{"formula": "Al2Li3", "sg": "R-3m", "case": "at the lattice parameters of Li3In2", "xc": "r²SCAN", "bulk resistivity at room temperature [μΩ-cm]": 20.5}
{"formula": "B2 AuZn", "sg": "Pm-3m", "case": "ε = +1% along [111], all other strain components zero", "xc": "MACE-MPA-0 (machine-learned potential)", "lowest optical-branch frequency at the BZ center (negative for an imaginary mode) [cm-1]": 115.0}
{"formula": "B3 AlSb", "case": "(001) biaxial strain, ε = +1.5%", "xc": "GGA-PBEsol", "arithmetic mean of the Voigt and Reuss shear moduli [GPa]": 28.91, "Hill Young's modulus E_H [GPa]": 72.76, "energy difference ΔE with respect to the unstrained lattice [meV/atom]": 3.289, "mean in-plane normal stress in the tension-positive convention [GPa]": 1.156, "Poisson's ratio from the Hill-averaged bulk and shear moduli": 0.259, "experiment": "unstrained AlSb (F-43m): shear modulus = 33 GPa (polycrystal, 298 K), Poisson's ratio = 0.268 (isotropic average of measured elastic constants); unstrained AlSb (zincblende, F-43m): Young's modulus = 79.4 GPa (isotropic polycrystal average)"}
{"formula": "NaCl-type SSc", "xc": "PBE+SOC", "volume per atom [Å³/atom]": 17.8, "experiment": "volume = 17.23 Å³/atom (diffraction)"}
{"formula": "NaCl-type BrNa", "case": "+2% strain applied along the [001] axis", "xc": "HSE06@PBE", "calculated E_gap [eV]": 5.26, "experiment": "unstrained BrNa (Fm-3m): band gap = 7.1 eV"}
{"formula": "B3 OZn", "case": "(111) biaxial strain, ε = +4.5%", "xc": "Tersoff (force field)", "volume per atom [Å³/atom]": 12.2, "experiment": "unstrained OZn (P63mc): volume = 11.80 Å³/atom (diffraction)"}
{"formula": "GaHSiSr", "sg": "P3m1", "case": "(0001) biaxial strain, ε = -1%", "xc": "GGA-PBEsol", "remark": "doubtful", "orientationally averaged effective hole mass (harmonic average) [m_0]": 0.589}
{"formula": "SiTaZr", "sg": "Ima2", "xc": "GGA-PBEsol", "heat of formation [eV/atom]": -0.70}
{"formula": "LaIn3", "sg": "Pm-3m", "xc": "PBE+D3(BJ)", "density of states within about 0.2 eV of the Fermi energy [states/eV per atom]": 0.528}
{"formula": "alpha-cristobalite O2Si", "xc": "GGA-PBEsol", "remark": "doubtful", "linear thermal expansion coefficient perpendicular to the c axis at 300 K [10⁻⁶/K]": 21.47, "c-axis coefficient of thermal expansion (CTE) at 300 K [10⁻⁶/K]": 41.23, "experiment": "linear thermal expansion coefficient = 12.5 10⁻⁶/K (α-cristobalite, 293 to 373 K), linear thermal expansion coefficient = 52.7 10⁻⁶/K (low cristobalite, along c, 301 to 491 K)"}
{"formula": "HI3Li4", "sg": "Pm-3m", "xc": "LDA", "remark": "doubtful", "electron effective mass [m_0]": 0.50}
{"formula": "L10 CuNi", "sg": "P4/mmm", "xc": "r²SCAN", "bulk resistivity at room temperature [μΩ-cm]": 3.9}
{"formula": "c-BP", "xc": "GGA-PBE", "calculated E_g (direct) [eV]": 3.402, "experiment": "BP (F-43m): smallest direct gap = 4.25 eV (film, photo- and electroreflectance)"}
{"formula": "RbLiS", "sg": "P4/nmm", "xc": "LDA", "heat of formation [eV/atom]": -1.35}
{"formula": "CuY", "sg": "Pm-3m", "xc": "r²SCAN", "volume per atom [Å³/atom]": 20.8}
{"formula": "InN2Sc", "sg": "P-4m2", "xc": "PET-OMAD-S (machine-learned potential)", "remark": "without LO-TO splitting", "highest-frequency Γ mode without LO–TO splitting [cm-1]": 585}